Calculated properties

compound, space group, system, theory, remark, result, experiment
MgGeO3, I4/mcm, -, MACE-MPA-0 (machine-learned potential), -, lowest q = 0 optical phonon frequency ν_opt (minus sign if imaginary) -288.3 1/cm, -
rhombohedral GePbCSn, R3m, -, rev-vdW-DF2, -, V/N 24.2 A^3/atom, -
monoclinic FeAg7As4, C2/c, -, PBE, -, V/N 20.1 A^3/atom, -
moissanite-6H (SiC), -, -, rev-vdW-DF2, -, theoretical lowest direct bandgap 3.154 eV, "SiC (3C, F-43m): smallest direct gap = 6.0 eV (298 K)"
monoclinic Sc2InGaAl2N6, C2, C2 order with 57% unlike pairs, PET-OMat-S (machine-learned potential), -, ΔE relative to the C2 ordered structure (71% unlike pairs) -5.637 meV/atom, -
tetragonal HS, P4_12_12, -, r2SCAN+D3(BJ), -, G_Hill 5.15 GPa; Hill Young's modulus E_H 13.41 GPa; elastic stiffness constant C11 15.52 GPa; elastic stiffness constant C12 10.54 GPa; elastic stiffness constant C13 8.13 GPa, -
orthorhombic BeZnSeTe, Pmm2, "+3.6% biaxial strain in the (100) plane, other dimensions held", LDA, -, theoretical lowest direct bandgap 1.008 eV, -
GdYPt2Sb2, R3m, -, PBEsol, -, net magnetic moment μ 1.17 μB/atom, -
rhombohedral InTaO2, R-3m, -, PBEsol, -, crystal density 9.006 g/cm³; mean nearest-neighbour (NN) spacing 2.323 angstrom; a 2.995 angstrom; lattice parameter c 23.34 angstrom; mean bond length between the Ta site and its 6 nearest neighbours 2.099 angstrom, -
monoclinic W3VGeSi7, Cm, -, PET-OMat-S (machine-learned potential), without LO-TO splitting, maximum zone-center phonon frequency (no LO-TO splitting) 421 1/cm, -
rhombohedral Mn3Fe3GaSi, R3m, +1% uniaxial strain along [0001], PBE, doubtful, mean transverse strain ε_trans -0.168 %, -
cubic ReTe2, Pa-3, -, LAK, doubtful: it includes the strain energy of another functional's geometry, formation energy per atom 0.20 eV/atom, -
B12PbSi, P4/mmm, -, PET-MAD-S 1.6 (machine-learned potential), -, elastic stiffness constant C11 370.1 GPa; elastic stiffness constant C12 46.46 GPa; elastic stiffness constant C13 43.75 GPa; elastic stiffness constant C33 366.0 GPa; elastic stiffness constant C44 -19.49 GPa, -
monoclinic CaMnTe2, C2/m, -1.5% uniaxial strain along [010], revPBE, -, net magnetic moment μ 0.00 μB/atom, -
CaPbTi2O6, P4mm, -2.4% uniaxial strain along [110], PBEsol, -, V/N 12.2 A^3/atom, -
fluorite-type SnO2, -, -, PBE, -, bulk elastic modulus 170 GPa, SnO2 (P42/mnm): bulk modulus = 205 GPa
tetragonal CeCu2SiGe, I4mm, -0.8% biaxial strain in the (100) plane, PET-OMat-S (machine-learned potential), -, V/N 16.8 A^3/atom, -
zinc-blende GaAs, F-43m, -, PBEsol, without LO-TO splitting, maximum zone-center phonon frequency (no LO-TO splitting) 263 1/cm, highest zone-centre phonon = 269 cm⁻¹ (far-infrared ellipsometry)
fluorite-type MgF2, Fm-3m, -, r²SCAN, -, crystal density 3.468 g/cm³; mean nearest-neighbour (NN) spacing 2.132 angstrom; a 4.923 angstrom; mean bond length between the Mg site and its 8 nearest neighbours 2.132 angstrom, MgF2 (P42/mnm): density = 3.13 g/cm³ (293 K)
orthorhombic RbMnPdF5, Imma, -, PBE+U, -, V/N 17.1 A^3/atom, -
MgCaCl4, -, free-standing 2D crystal, PBE, -, mean nearest-neighbour (NN) spacing 2.575 angstrom; vertical distance between the top and bottom atoms 2.823 angstrom; a 3.880 angstrom; length of lattice vector b 6.779 angstrom; mean bond length between the Ca site and its 6 nearest neighbours 2.737 angstrom, -
ZrSiC2, P3m1, -, PET-MAD-S 1.6 (machine-learned potential), -, V/N 13.3 A^3/atom, -
tetragonal CuIn2SbS2, I-4m2, -, PBEsol, -, elastic stiffness constant C44 24.84 GPa; Voigt-Reuss-Hill Poisson ratio ν_VRH 0.350; longitudinal sound velocity v_l (polycrystalline) 4.016 km s⁻¹; transverse sound velocity v_t of the polycrystalline aggregate 1.927 km s⁻¹; Debye temperature derived from elastic moduli 220.8 K, -
GaN, -, -, PBE0, -, theoretical VBM–CBM gap 3.94 eV, "band gap = 3.51 eV (wurtzite, 2 K)"
rhombohedral LiBiO3, R-3c, on the lattice of LiNbO3, r²SCAN, doubtful: two programs disagree under PBEsol, m_h* (harmonic average over directions) 2.137 m_0, -
trigonal Mo2IrCo, P3m1, "+1% biaxial strain in the (0001) plane, other dimensions held", PBEsol, -, net magnetic moment μ 0.16 μB/atom, -
anatase (TiO2), -, -1% biaxial strain in the (110) plane, r2SCAN+rVV10, -, theoretical VBM–CBM gap 2.43 eV, "unstrained TiO2 (anatase, I41/amd): band gap = 3.2 eV (bulk)"
monoclinic Zn7SeSTe5, Cm, -, SCAN, doubtful: it includes the strain energy of another functional's geometry, formation energy per atom -0.56 eV/atom, -
orthorhombic ZrRu2Nb2N5, Imm2, -, PBEsol, -, density of states within about 0.2 eV of the Fermi energy 0.527 states/eV per atom, -
trigonal Li2PbMgP2O8, P-3, -1.6% uniaxial strain along [11-20], CHGNet 0.3.0 (machine-learned potential), -, V/N 11.2 A^3/atom, -
hexagonal Li3N, P6/mmm, +3% biaxial strain in the (10-10) plane, PBEsol, -, lattice parameter c 3.965 angstrom; crystal density 1.265 g/cm³; mean nearest-neighbour (NN) spacing 2.018 angstrom; min. N–1NN distance 1.982 angstrom; distance from N to its farthest first-shell neighbor 2.135 angstrom; relative change in the (10-10) interplanar spacing -0.733 %, "unstrained Li3N (C32 type (approximately), P6/mmm): a = 3.66, c = 3.88 Å; unstrained Li3N (P6/mmm): density = 1.27 g/cm³"
In3GaP4, P-43m, "-3% biaxial strain in the (001) plane, other dimensions held", HSE06@PBE, -, theoretical lowest direct bandgap 1.898 eV, "In0.75Ga0.25P (P63mc): band gap = 1.6 eV (nanostructure, 10 K, photoluminescence assigned to band-to-band emission)"